* AgGaS2, (110)-oriented film, ~8 Å thick, indexed on the ordered crystal's axes, outermost S replaced by Te: hybrid DFT (HSE06) valence band maximum below the vacuum level 6.16 eV
* InAl5N6 [R3]: DFT (r2SCAN) cell volume per atom 11.2 Å^3/atom
* ZrGeO4 [F222]: DFT (PBEsol) (remark: doubtful) reciprocal of the direction-averaged inverse hole effective mass 5.455 m0
* (100) CaC2-type LuC2 surface, 7.0 Å thick film: DFT (r2SCAN) surface energy σ 1.43 J m-2
* (110) rock-salt YN surface, 3.4 Å thick film: DFT-LDA calculated lowest direct band-gap energy E_dir 0.853 eV [experiment: bulk YN (Fm-3m): smallest direct gap = 1.45 eV (powder, optical absorption edge)]
* In2NP [R3m], point defect P_In[0] (next to 1 N), 28-atom supercell, referenced to the pure elements: DFT (r2SCAN) formation enthalpy 0.01 eV
* (11-20) BaSrPI surface [R3m], 6.9 Å thick film: HSE06@PBE calculated energy gap 1.41 eV
* GeSi2N4 [Cc], Al substituting for Ge, 1 in 4: DFT (PBEsol) maximum site-projected spin moment 0.042 Bohr magnetons
* CsKCl2 [Cmcm]: DFT (PBEsol) reciprocal of the direction-averaged inverse hole effective mass 2.217 m0
* PtS2 [P-3m1], sheet, 4 layers: DFT-LDA valence band maximum below the vacuum level 5.51 eV
* (11-20) CoAgAs2 surface [P-3m1], 7.6 Å thick film: DFT-LDA (remark: doubtful: it includes the strain energy of another functional's geometry) surface energy σ 1.10 J m-2
* alpha-SnO [P4/nmm], free-standing 2D crystal, 4 layers thick: PBE+D3(BJ) valence band maximum below the vacuum level 4.20 eV [experiment: SnO (P4/nmm): ionisation energy = 4.65 eV (film, p-type, measured in air, photoelectron spectroscopy in air)]
* HfZrNbN3 [C2], point defect C_N (site 1 of 3), substituted fraction x = 1/15: DFT (PBE) cell parameter a 5.532 Å, unit-cell edge length b 9.623 Å, c-axis length 3.201 Å, mean dopant-site bond length (CN = 6) 2.249 Å, ΔV_atom/V_atom 0.426 %
* (100) epsilon-Cu3Sb surface, 8.6 Å thick film: PW91 D(E) averaged from about 0.2 eV below to about 0.2 eV above E_F 0.217 states/eV per atom
* InGaS2, free-standing 2D crystal: DFT (PBE) (remark: doubtful: it includes the strain energy of another functional's geometry) mixing enthalpy ΔH_mix with respect to GaS and InS in the same 2D structure 13.89 meV per atom
* fcc Cd: DFT (r2SCAN) (remark: doubtful) D(E) averaged from about 0.4 eV below to about 0.4 eV above E_F 0.365 states/eV per atom